Q: What does PBEsol give for α-Si2W?
A: The average volume per atom is 13.4 A^3/atom.
Experiment gives Si2W (I4/mmm) a volume of 13.48 Å³/atom (diffraction).

Q: What does r2SCAN give for NbP [I41md]?
A: The average volume per atom is 16.0 A^3/atom.

Q: What does SevenNet-0 (machine-learned potential) give for Cu2O2Sr [I41/amd]?
A: The average volume per atom is 15.0 A^3/atom.

Q: What does PBEsol give for Pr [P63/mmc]?
A: The average volume per atom is 22.9 A^3/atom.
Measurements on Pr (Fm-3m) find a volume of 34.37 Å³/atom (diffraction).

Q: What does PBEsol give for InAl2Ga3N6 [P1]?
A: The average volume per atom is 11.7 A^3/atom.

Q: What does PBEsol give for Sn2SSe [R-3m]?
A: The average volume per atom is 24.9 A^3/atom.

Q: What does PET-OMAD-S (machine-learned potential) give for N6Sc5Y [C2/m]?
A: The average volume per atom is 11.7 A^3/atom.

Q: What does PET-OMAD-S+D3(BJ) (machine-learned potential) give for AgCs5S2Se [Cm]?
A: The average volume per atom is 36.5 A^3/atom.

Q: What does PBEsol+D3 give for Ga2TeSe [P-6m2]?
A: The average volume per atom is 26.6 A^3/atom.

Task: estimate the MACE-MPA-0 (machine-learned potential) result for M'-O4TaY [P2/c].
Answer: average volume per atom 12.7 A^3/atom
Measurements on O4TaY (P2/c) find a volume of 12.25 Å³/atom (diffraction).

Task: estimate the PBE result for C40 CrSi2.
Answer: average volume per atom 11.9 A^3/atom
Measurements on it find a volume of 12.02 Å³/atom (diffraction).

Task: estimate the PBE result for Al2As2Ga2PSb [P2].
Answer: average volume per atom 24.4 A^3/atom

Q: What does MACE-MPA-0 (machine-learned potential) give for Pb4HfTiSn2O12 [I4mm]?
A: The average volume per atom is 14.0 A^3/atom.

Q: What does PET-OMAD-S (machine-learned potential) give for Pb4PtRh [Cmme]?
A: The average volume per atom is 22.4 A^3/atom.

Task: estimate the PET-OMAD-S (machine-learned potential) result for HfZrSi2 [Pmn21].
Answer: average volume per atom 17.0 A^3/atom

Q: What does PBE+D3(BJ) give for PtS2 [P-3m1]?
A: The average volume per atom is 17.2 A^3/atom.
In experiments on it, the volume is 18.26 Å³/atom (diffraction).